First-principles data

Formula; Space group; Case; Functional; Calculated minimum direct band gap [eV]; expt.
AlGaS3; No. 9; -; GW (G0W0 from PBE); 3.676; -
In3GaSe3S; -; sheet; DFT-r2SCAN; 1.996; -
ordered MoS1.5Se0.5; No. 164; +2% equibiaxial strain in (0001); HSE06@PBE; 1.955; -
AlY3O6; No. 8; +1.2% equibiaxial strain in (001); HSE06@PBE; 5.522; -
Ge2STe; Cm; at 2 GPa; DFT-PBEsol; 0.253; -
B12PbSn; No. 123; external pressure of 6 GPa; HSE06@PBE; 1.406; -
ordered Sn0.125Si0.875; No. 215; keeping the GeSi7 lattice; r2SCAN+rVV10; 0.244; -
ordered Ga0.5Al1.5O3; No. 146; -; PBE0@PBE; 7.086; Ga0.5Al1.5O3 (alloy, R-3c): band gap 7.88 eV (film, XPS energy-loss onset)
Cs6AuCuO2; P-6m2; -; DFT-r2SCAN; 1.808; -
Ga4Br7; No. 166; -0.75% equibiaxial strain in (0001); HSE06@PBE; 2.961; -
Mg3HgF8; C2/m; -; LAK; 4.126; -
HfZr2O6; No. 139; external pressure of 1.5 GPa; HSE06@PBE; 5.564; -
ordered In0.5Ga0.5N; No. 156; -; WC; 0.173; In0.5Ga0.5N (alloy, wurtzite, P63mc): band gap 1.75 eV (film, 295 K, optical absorption)
Ga2InP3; No. 44; +2% equibiaxial strain in (001); HSE06@PBE; 1.883; -
Ga2AlAs3; P3m1; on the lattice of Ga2AlP3; HSE06@PBE; 2.444; -
AlScYN3; No. 107; -; revTPSS; 0.488; -